Computed values

## (100) tetragonal MoRhZr6 surface (space group I4/mmm), t_film = 9.3 Å
r2SCAN meta-GGA results
mean NN distance: 2.810 Å
height difference between the highest and lowest nuclei in the film: 6.993 Å
shortest nearest-neighbor distance: 2.691 Å

## hexagonal Al6CoGe2 (space group P-62m)
PET-OMat-S (machine-learned potential) results
remark: without LO-TO splitting
top zone-centre optical mode: 329 cm^-1

## orthorhombic Al4AuPdY2 (space group Amm2), neutral point defect Va_{Y} (next to 10 Al, 2 Au, 3 Pd and 2 Y), 32-atom simulation cell, with respect to the elemental phases
TPSS results
remark: doubtful: it includes the strain energy of another functional's geometry
ΔEf: 3.42 eV

## monoclinic HfSbSe4 (space group C2/m), 2D slab, 1L
HSE06+D3(BJ) results
calculated electronic band gap: 0.00 eV

## tetragonal magnesium boronitride (space group P4/mmm)
r2SCAN meta-GGA results
cell volume per atom: 10.6 Å³ per atom
measured: Mg3BN3 (P63/mmc): volume 12.46 Å³/atom (diffraction)

## monoclinic ditin trioxide (space group C2/m), 2D slab, 2 monolayers
r2SCAN+D3(BJ) results
mean NN distance: 2.071 Å
geometric thickness (center to center of the outermost atoms): 11.62 Å
avg. interlayer spacing: 6.655 Å

## cubic barium iron tantalate (space group Fm-3m), point defect Sn_{Fe}, site fraction 1/4
DFT (PBEsol) results
remark: not the ground state
net μ_spin per cell: 14 μ_B
max. atomic spin moment ms: 3.807 μ_B

## Ru4Al3B2 (space group P4/mmm), neutral C interstitial, 36-atom cell
HSE06 hybrid DFT results
average DOS within approximately ±0.4 eV of the Fermi level: 0.146 states/eV per atom

## tetragonal In3MgPd4 (space group I4/mmm), neutral point defect Va_{Mg}, 32-atom simulation cell, with respect to the elemental phases
optB88-vdW results
remark: doubtful: it includes the strain energy of another functional's geometry
ΔEf: 1.93 eV

## (100) tetragonal AgCuIn2Se4 surface (space group I-42m), t_film = 8.9 Å
PET-OMAD-S (machine-learned potential) results
surface formation energy: 0.78 J/m²

## (11-20) trigonal C4Mo2TaW surface (space group P3m1), t_film = 7.3 Å
r2SCAN+SOC results
remark: doubtful: it includes the strain energy of another functional's geometry
surface formation energy: 3.46 J/m²

## (110) monoclinic Ba5Bi2O2 surface (space group C2/m), t_film = 10.3 Å
DFT-LDA results
CBM depth below vacuum: 3.07 eV

## CsMnF4 (space group P4/n), neutral Mn vacancy, 24-atom cell
PBEsol+DMFT results
largest screened d-shell local moment in the paramagnetic phase: 3.930 μ_B
largest unscreened (instantaneous) d-shell local moment: 3.982 μ_B

## TlPtAsO6 (space group P312), (11-20) surface, 10.2 Å film
HSE12s results
remark: doubtful: it includes the strain energy of another functional's geometry
surface formation energy: 1.54 J/m²

## W5Ag (space group Cmmm)
r2SCAN meta-GGA results
average DOS within approximately ±0.2 eV of the Fermi level: 0.786 states/eV per atom

## (001) monoclinic AlGe2V8 surface (space group C2/m), t_film = 16.8 Å
DFT (PBEsol) results
average DOS within approximately ±0.2 eV of the Fermi level: 0.933 states/eV per atom